First-principles data

WC predicts that Ba3TaTi2O9 in P4/mmm, #123 ((001) biaxial strain, ε = +1%) has a density of states within about 0.4 eV of the Fermi level of 0.190 states/eV per atom. MACE-MPA-0 (machine-learned potential) predicts that GaAl3Sb4 in I212121 has a volume of 30 Å³/atom. PBE gives PtGe2 in Pnnm, #58 a volume of 18 Å³/atom. Experiment gives it a volume of 17.39 Å³/atom (diffraction). PBE predicts that CdMgTe2 in P3m1, #156 has a lattice constant a of 4.645 Å, a lattice constant c of 7.581 Å, a density of 4.594 g/cm³ and a mean distance to the nearest neighbour of 2.835 Å. MS2 predicts that RuCo3Ni2 in Pmmm, #47 (remark: doubtful: it includes the strain energy of another functional's geometry) has an energy of formation of 0.0 eV/atom. MACE-MPA-0 (machine-learned potential) gives KBiSn2O6 in C2/m, #12 a volume of 19 Å³/atom. HSE06@PBE predicts that wurtzite AlN in P63mc, #186 ((0001) biaxial strain, ε = +1.5%) has a theoretical smallest direct gap of 5.274 eV. Experiment gives unstrained AlN (2H wurtzite, P63mc) a band gap of 6.3 eV (direct). PET-OMat-S (machine-learned potential) predicts that TaMo2C3 in P-6m2, #187 ([0001] axis strained uniaxially by -0.8%) has an energy relative to the unstrained cell of 1.394 meV/atom and a uniaxial stress, positive in tension of -5.260 GPa. WC predicts that CoFe in Pm-3m, #221 ([111] axis strained uniaxially by +3%) has a density of states within about 0.2 eV of the Fermi level of 0.676 states/eV per atom, a spin polarisation near the Fermi level of -58.00 %, a largest spin moment on one atom of 2.776 μB, an energy relative to the unstrained cell of 10.13 meV/atom and a uniaxial stress, positive in tension of 9.360 GPa. In experiments on unstrained CoFe (CuZn type, Pm-3m), the ordered moment is 3 μB (for Fe, ordered state). PBEsol gives HfZrN2 in P-6m2, #187 ((10-10) biaxial strain, ε = +0.75%) (remark: doubtful) a mean Fermi velocity of 4.769 10⁵ m/s. RPBE+SOC predicts that MoP in P-6m2, #187 ([0001] axis strained uniaxially by -0.8%) has a density of states within about 0.2 eV of the Fermi level of 0.392 states/eV per atom and a mean Fermi velocity of 6.161 10⁵ m/s. PBE predicts that KLaTi2O6 in P4/mmm, #123 ((001) biaxial strain, ε = -1.6%) has a lattice constant a of 3.871 Å, a lattice constant c of 7.985 Å, a density of 5.132 g/cm³, a mean distance to the nearest neighbour of 2.105 Å, a shortest distance from La to its first shell of neighbours of 2.667 Å and a longest distance from La to its first shell of neighbours of 2.737 Å. PBEsol gives rock-salt TlBr in Fm-3m (+2.4% uniaxial strain along [001], other dimensions held) a lowest optical phonon at the zone centre (negative if imaginary) of 44.17 cm⁻¹ and a mean electronic relative permittivity of 5.207. Measurements on unstrained TlBr (CsCl type, Pm-3m) find an electronic permittivity of 5.41. HSE06 gives K4NiPdAs4 in C2/m, #12 (remark: doubtful: the step to a band edge, which was taken from another method's bands, may not hold here) a theoretical band gap of 1.3 eV. PET-OMat-S (machine-learned potential) gives Ru4GeSi3 in R3, #146 a lowest optical phonon at the zone centre (negative if imaginary) of 135.3 cm⁻¹. LAK predicts that Au3Bi3In2Sn in P3m1, #156 has a density of states within about 0.2 eV of the Fermi level of 0.367 states/eV per atom. PBE predicts that Zn2SeTe in R3m, #160 ((0001) biaxial strain, ε = -1%) has a lowest optical phonon at the zone centre (negative if imaginary) of 44.70 cm⁻¹. PBE gives GaScO3 in R3m, #160 a hole mass (harmonic mean over directions) of 0.640 m_e. revTPSS predicts that CaSnTi2O6 in P4/mmm (remark: doubtful: it includes the strain energy of another functional's geometry) has an energy of formation of -2.7 eV/atom. SevenNet-l3i5 (machine-learned potential) gives BaCuIrAs2 in I-4m2 a shear modulus (Hill average) of 20.96 GPa, a Young's modulus (Hill average) of 56.91 GPa, a highest zone-centre vibration of the computed cell of 213.9 cm⁻¹, a Poisson's ratio (Hill average) of 0.357, a longitudinal speed of sound in a polycrystal of 3.356 km/s and a transverse speed of sound in a polycrystal of 1.581 km/s. revTPSS predicts that Ta3Ge5 in Pmmm has a theoretical band gap of 0.0 eV. GFN1-xTB (tight binding) gives CuPt-ordered Ga2PAs (constrained to the Al2PAs lattice) a bulk modulus of 92 GPa. PBE gives TaWCO in P3m1, #156 an energy of formation of -0.5 eV/atom. MACE-MPA-0 (machine-learned potential) gives CrNbN2 in P-6m2, #187 (remark: without LO-TO splitting) a top optical phonon of 489 cm-1. PBEsol gives Li2IrFeO4 in R-3m (at 3 GPa) a net moment of 0.6 μB/atom. LDA predicts that CaHgBiF in P4/nmm (on the lattice of CaCdBiF) has a density of states within about 0.2 eV of the Fermi level of 0.201 states/eV per atom. r2SCAN predicts that ZrBi in P63/mmc, #194 has a lowest optical phonon at the zone centre (negative if imaginary) of 65.48 cm⁻¹. PBEsol gives CuO in P42/mmc (remark: without LO-TO splitting) a top optical phonon of 556 cm-1. In the lab, CuO (monoclinic (tenorite), C2/c) shows a highest zone-centre phonon of 625 cm⁻¹ (powder, 300 K, Raman spectroscopy). PET-OMAD-S+D3(BJ) (machine-learned potential) predicts that Hf2TiS3Se3 in P3m1, #156 ((0001) biaxial strain, ε = -2.4%) has an energy relative to the unstrained cell of 10.35 meV/atom and a mean in-plane stress, positive in tension of -3.526 GPa. PBE+U gives Li4TiNi3O8 in C2/m a net moment of 0.2 μB/atom. PBE gives Zr2NbN3 in Immm, #71 a density of states within about 0.4 eV of the Fermi level of 0.378 states/eV per atom. r2SCAN gives Al4As3Sb in Cm, #8 a hole mass (harmonic mean over directions) of 0.301 m_e.